Compound; Symmetry; Case; Method; Remark; Result; measured
tungsten molybdenum silicide W2MoSi6; C2/m; -0.75% uniaxial strain along [100]; PBEsol; -; "DOS near EF (about ±0.2 eV) 0.083 states/eV per atom; E_strain 1.230 meV atom⁻¹; uniaxial stress σ (positive in tension) -3.863 GPa"; -
cadmium antimonide CdSb2; P21/m; -; PBE+D3; doubtful; DOS near EF (about ±0.2 eV) 0.383 states/eV per atom; -
delafossite PdCoO2; R-3m; -; revPBE; doubtful; DOS near EF (about ±0.2 eV) 0.176 states/eV per atom; -
stannite Cu2MnSnS4; -; +1.5% biaxial strain in the (100) plane; PBE; -; "DOS near EF (about ±0.2 eV) 0.112 states/eV per atom; spin polarization P close to the Fermi level 18.66 %; highest spin moment of any atom 4.128 Bohr magnetons; E_strain 1.681 meV atom⁻¹; average in-plane stress (tensile positive) 0.935 GPa"; unstrained Cu2MnSnS4 (I-42m): ordered moment = 4.28 μB (single crystal, for Mn, 2 K, single-crystal neutron diffraction)
Ca3Pb intermetallic; Pm-3m; -2% biaxial strain in the (110) plane; MS2; doubtful: the average over energy may be far from the value at the Fermi level itself, and can even change the other way; "DOS near EF (about ±0.2 eV) 0.244 states/eV per atom; average Fermi velocity 1.783 10⁵ m/s"; -
Ti2WRu3 intermetallic; Cmmm; -1.5% uniaxial strain along [100]; PBE; -; "DOS near EF (about ±0.2 eV) 1.013 states/eV per atom; E_strain 2.486 meV atom⁻¹; uniaxial stress σ (positive in tension) -3.174 GPa"; -
Zn3BN3; P4/mmm; -; r2SCAN; -; DOS near EF (about ±0.2 eV) 0.047 states/eV per atom; -
NbCr3C4; Pmmm; -; r2SCAN; -; "DOS near EF (about ±0.2 eV) 0.464 states/eV per atom; spin polarization P close to the Fermi level 60.84 %; highest spin moment of any atom 2.059 Bohr magnetons"; -
hafnium tantalum carbide HfTa4C5; R-3m; -; PBE; -; DOS near EF (about ±0.2 eV) 0.274 states/eV per atom; -
tungsten niobium sulfide WNbS4; P-6m2; -; rVV10; -; DOS near EF (about ±0.2 eV) 0.484 states/eV per atom; -
Cu2SnPAs; P4mm; -; SCAN; doubtful; DOS near EF (about ±0.2 eV) 0.310 states/eV per atom; -
niobium vanadium carbide NbVC2; P4/mmm; -; PBEsol; -; "DOS near EF (about ±0.2 eV) 0.505 states/eV per atom; average Fermi velocity 5.164 10⁵ m/s; isotropic shear modulus μ (Hill approximation) 216.9 GPa; modulus of elasticity (Hill average) 529.5 GPa; elastic tensor component C11 596.0 GPa; elastic tensor component C12 226.2 GPa"; -
α-Sn; Fd-3m; -; LDA; -; "DOS near EF (about ±0.2 eV) 0.108 states/eV per atom; isotropic shear modulus μ (Hill approximation) 24.16 GPa; modulus of elasticity (Hill average) 61.63 GPa; elastic tensor component C11 68.90 GPa; elastic tensor component C12 34.21 GPa; elastic tensor component C44 30.15 GPa"; "C11 = 69 GPa (inelastic neutron scattering), C12 = 29.3 GPa (inelastic neutron scattering), C44 = 36.2 GPa (gray tin, 300 K); Sn (I41/amd): Young's modulus = 55 GPa (polycrystal, rolled); Sn (β (tetragonal), I41/amd): shear modulus = 20.6 GPa"
calcite-type VBO3; -; -1% biaxial strain in the (0001) plane; PBE; -; "DOS near EF (about ±0.2 eV) 0.419 states/eV per atom; spin polarization P close to the Fermi level 100 %; highest spin moment of any atom 1.585 Bohr magnetons; E_strain 2.322 meV atom⁻¹; average in-plane stress (tensile positive) -4.061 GPa"; -
MoSi2-type AlAu2; I4/mmm; -; AM05; -; "DOS near EF (about ±0.2 eV) 0.230 states/eV per atom; average Fermi velocity 11.85 10⁵ m/s"; -
hafnium titanium nitride HfTi2N3; Immm; -; r2SCAN+rVV10; -; DOS near EF (about ±0.2 eV) 0.392 states/eV per atom; -